Relaxed structures from a DFT study of 2H-WSe2 (P63/mmc) with Cl on 1.56% of the Se sites (5.0×10²⁰ cm⁻³); bulk layered crystal, periodic array of neutral dopants, at the undoped r2SCAN+rVV10 lattice

They can include metastable forms, forms that only their symmetry keeps from distorting, and reference structures, such as a clean host or a free molecule. Many lattices were held, and may come from another functional.

A doped cell (1 Cl, 63 Se and 32 W atoms), relaxed in r2SCAN+rVV10 on the undoped crystal's lattice:
96
Lattice="0 0 13.1509 13.2001 0 0 6.6001 11.4316 0" pbc="T T T"
Se 1.65 0.953 1.62
Se 4.95 0.953 1.619
Se 8.25 0.953 1.62
Se 11.55 0.953 1.618
Se 3.3 3.81 1.619
Se 6.6 3.81 1.619
Se 9.9 3.81 1.62
Se 13.2 3.81 1.62
Se 4.95 6.669 1.62
Se 8.25 6.668 1.62
Se 11.55 6.668 1.619
Se 14.85 6.668 1.62
Se 6.601 9.526 1.618
Se 9.9 9.527 1.62
Se 13.2 9.527 1.62
Se 16.5 9.526 1.618
W 3.3 1.905 3.289
W 6.6 1.905 3.289
W 9.901 1.904 3.29
W 13.2 1.904 3.29
W 4.95 4.763 3.289
W 8.249 4.763 3.289
W 11.55 4.764 3.289
W 14.851 4.763 3.289
W 6.599 7.622 3.29
W 9.9 7.621 3.289
W 13.2 7.621 3.289
W 16.501 7.622 3.29
W 8.249 10.479 3.29
W 11.55 10.48 3.289
W 14.851 10.479 3.29
W 18.15 10.479 3.287
Se 11.55 0.95 4.96
Se 1.65 0.953 4.959
Se 4.95 0.953 4.96
Se 8.25 0.953 4.959
Se 3.3 3.81 4.96
Se 6.6 3.81 4.96
Se 9.9 3.81 4.959
Se 13.2 3.81 4.959
Se 4.95 6.668 4.959
Se 8.25 6.668 4.959
Se 11.55 6.668 4.959
Se 14.85 6.668 4.959
Se 6.598 9.528 4.96
Se 9.9 9.527 4.959
Se 13.2 9.527 4.959
Se 16.503 9.528 4.96
Se 3.293 1.901 8.197
Se 6.607 1.901 8.197
Se 9.905 1.901 8.186
Se 13.196 1.901 8.186
Se 4.95 4.771 8.197
Se 8.249 4.763 8.19
Se 11.55 4.764 8.187
Se 14.851 4.763 8.19
Se 6.599 7.627 8.186
Se 9.901 7.621 8.187
Se 13.199 7.621 8.187
Se 16.502 7.627 8.186
Se 8.244 10.477 8.186
Se 11.55 10.48 8.19
Se 14.856 10.477 8.186
Cl 18.15 10.479 8.278
W 1.632 0.942 9.864
W 8.268 0.942 9.864
W 4.95 0.951 9.863
W 11.55 0.972 9.874
W 3.299 3.811 9.863
W 6.601 3.811 9.863
W 9.903 3.806 9.858
W 13.197 3.806 9.858
W 4.95 6.689 9.864
W 8.248 6.674 9.858
W 11.55 6.668 9.858
W 14.852 6.674 9.858
W 6.617 9.517 9.874
W 9.894 9.526 9.858
W 13.206 9.526 9.858
W 16.484 9.517 9.874
Se 3.294 1.902 11.531
Se 6.606 1.902 11.531
Se 9.909 1.909 11.541
Se 13.191 1.909 11.541
Se 4.95 4.77 11.531
Se 8.254 4.765 11.53
Se 11.55 4.764 11.53
Se 14.846 4.765 11.53
Se 6.608 7.627 11.541
Se 9.901 7.621 11.53
Se 13.2 7.621 11.53
Se 16.492 7.627 11.541
Se 8.249 10.469 11.541
Se 11.55 10.475 11.53
Se 14.851 10.469 11.541
Se 18.15 10.479 11.529
